Computed values

In experiments on undoped LiTaO3 (R3c), the band gap is 4.7 eV. We ran RS-DDH on a sodium atom occupying a lithium lattice site (Na_Li) in LiNbO3-type lithium metatantalate (sublattice concentration 1/8) and found that its theoretical widest band gap in the vicinity of the Fermi level is 5.708 eV and its theoretical energy of the lowest unoccupied state relative to the highest occupied state is 5.708 eV.
We ran HSE on Cd substituting for Ti in tetragonal PbTiO3 (P4mm) (1 in 8) and found that its theoretical widest band gap in the vicinity of the Fermi level is 3.050 eV and its theoretical energy of the lowest unoccupied state relative to the highest occupied state is 0.000 eV.
When a neutral zinc-on-magnesium antisite (Zn_Mg) in Zn2HgMg2Te5 (Imm2) (30-atom supercell) is calculated with DD-r²SCANH, the theoretical widest band gap in the vicinity of the Fermi level is 1.972 eV and the theoretical energy of the lowest unoccupied state relative to the highest occupied state is 1.972 eV.
Measurements on undoped In2Ge2O7 (C2/m) find a band gap of 4.43 eV. When Si substituting for Ge in thortveitite-type In2Ge2O7 (C2/m) (10% Si) is calculated with DSH, the theoretical widest band gap in the vicinity of the Fermi level is 5.537 eV and the theoretical energy of the lowest unoccupied state relative to the highest occupied state is 5.537 eV.
When TaSmNaKO5 (P4/nmm) is calculated with HSE (remark: doubtful: the cells may be in different spin or electronic states, so their differences needn't come from the stated change), the theoretical widest band gap in the vicinity of the Fermi level is 2.702 eV and the theoretical energy of the lowest unoccupied state relative to the highest occupied state is 0.101 eV.
In the lab, undoped Rh2O3 (Rh2O3-I, corundum, R-3c) shows an optical gap of 1.22 eV (indirect, weak transition near 830 nm, reflectance). We ran r²SCAN0 on a phosphorus atom occupying an oxygen lattice site (P_O) (site 1 of 2) in dirhodium trioxide(II) (sublattice concentration 1/24) (remark: doubtful: the run may have ended in a false, metastable or unconverged electronic or spin state) and found that its theoretical widest band gap in the vicinity of the Fermi level is 1.704 eV and its theoretical energy of the lowest unoccupied state relative to the highest occupied state is 0.000 eV.
We ran LC-ωPBE on Cd3Hg2S4Se (F222) and found that its theoretical widest band gap in the vicinity of the Fermi level is 5.673 eV and its theoretical energy of the lowest unoccupied state relative to the highest occupied state is 5.673 eV.
Experiment gives undoped ZnSnP2 (chalcopyrite, I-42d) a band gap of 1.45 eV. When a zirconium atom occupying a zinc lattice site (Zr_Zn) in chalcopyrite zinc tin diphosphide (I-42d) (sublattice concentration 1/10) is calculated with HISS, the theoretical widest band gap in the vicinity of the Fermi level is 1.100 eV, the theoretical energy of the lowest unoccupied state relative to the highest occupied state is 0.789 eV, the total spin moment m_s of the cell is 2 Bohr magnetons and the largest on-site spin moment is 0.850 Bohr magnetons.
When a neutral O vacancy in NaCd2GaO4 (I-42m) (40-atom cell) is calculated with evGW@r²SCAN, the theoretical widest band gap in the vicinity of the Fermi level is 3.168 eV and the theoretical energy of the lowest unoccupied state relative to the highest occupied state is 3.168 eV.
We ran DD-r²SCANH on a lead atom occupying an indium lattice site (Pb_In) (site 2 of 2) in InGd3O6 (R-3) (sublattice concentration 1/4) and found that its theoretical widest band gap in the vicinity of the Fermi level is 2.442 eV, its theoretical energy of the lowest unoccupied state relative to the highest occupied state is 1.833 eV, its total spin moment m_s of the cell is 85 Bohr magnetons and its largest on-site spin moment is 6.943 Bohr magnetons.
When a niobium atom occupying a silicon lattice site (Nb_Si) in sinoite (disilicon dinitride oxide) (sublattice concentration 1/16) is calculated with HSE, the theoretical widest band gap in the vicinity of the Fermi level is 2.648 eV, the theoretical energy of the lowest unoccupied state relative to the highest occupied state is 2.124 eV and the total spin moment m_s of the cell is 1 Bohr magnetons.
Experiment gives CaMoO4 (I41/a) a band gap of 4.76 eV (single crystal, optical absorption edge). We ran DD-RSH-CAM on scheelite-type calcium molybdenum oxide and found that its theoretical widest band gap in the vicinity of the Fermi level is 6.722 eV and its theoretical energy of the lowest unoccupied state relative to the highest occupied state is 6.722 eV.